DFT results

Calculations on trigonal Bi₅SbSe₆ (space group P3m1) (+6.75% shear deformation between [11̄00] and [0001]) with HSE06 hybrid DFT yield a computed smallest direct gap of 0.197 eV.
With DFT-LDA, we obtain for a sheet of tin monosulfide (SnS) a computed smallest direct gap of 1.321 eV.
With HSE06 hybrid DFT, we obtain for rhombohedral Pb₄Bi₂S₅Te₂ (space group R3̄m) a computed smallest direct gap of 0.875 eV.
Calculations on GaAl3O6 (space group R3) (+3% uniaxial strain along [0001]) with HSE06@PBE yield a computed smallest direct gap of 6.427 eV. Measurements on GaAl3O6 (alloy, R-3c) find a band gap of 7.88 eV (film, XPS energy-loss onset).
Calculations on LiGaCl4 (space group C2/m) with r2SCAN+D3(BJ) yield a computed smallest direct gap of 3.803 eV.
Calculations on MgCd2HgTe4 (space group Pm) with PBE+D3(BJ) yield a computed smallest direct gap of 0.849 eV.
Calculations on wurtzite Si₀.₅Ge₀.₅ (space group P6₃mc) with HSE06 hybrid DFT yield a computed smallest direct gap of 1.116 eV.
Calculations on GeSnO4 (space group P21) with HSE06@PBE yield a computed smallest direct gap of 4.044 eV.